{"formula": "TiSiO4", "sg": "Cmmm", "case": "+1.5% uniaxial strain along [001]", "xc": "GGA-PBEsol", "remark": "without LO-TO splitting", "maximum zone-center phonon frequency (no LO-TO splitting) [cm-1]": 845}
{"formula": "cubic Al₃N₄Sc", "sg": "No. 221", "case": "under an applied pressure of 8 GPa", "xc": "MACE-MPA-0+D3(BJ) (machine-learned potential)", "cell volume per atom [A^3/atom]": 8.9}
{"formula": "rhombohedral Ga₃InO₆", "sg": "No. 146", "xc": "GGA-PBEsol", "cell volume per atom [A^3/atom]": 10.4}
{"formula": "BaMg2Pb2", "sg": "P4/nmm", "case": "+1.5% biaxial strain in the (001) plane, other dimensions held", "xc": "GGA-PBEsol", "remark": "doubtful", "electronic DOS in a window of about ±0.2 eV centered on the Fermi energy [states/eV per atom]": 0.273}
{"formula": "Co3Ni5Si8", "sg": "Pm", "case": "-2% uniaxial strain along [001]", "xc": "GGA-PBE", "cell volume per atom [A^3/atom]": 12.0}
{"formula": "tetragonal NaO₂SV", "sg": "No. 123", "case": "at the lattice parameters of NaTaO₂S", "xc": "PET-OMat-S (machine-learned potential)", "remark": "without LO-TO splitting", "maximum zone-center phonon frequency (no LO-TO splitting) [cm-1]": 380}
{"formula": "hexagonal diamond Si", "xc": "PW91", "theoretical E_g [eV]": 0.47, "measured": "band gap = 1.2 eV (4-layer polytype, optical transmission)"}
{"formula": "AgInI2", "case": "sheet, +0.8% uniaxial strain along a shortest lattice vector", "xc": "HSE06@PBE", "conduction band minimum below the vacuum level [eV]": 3.19}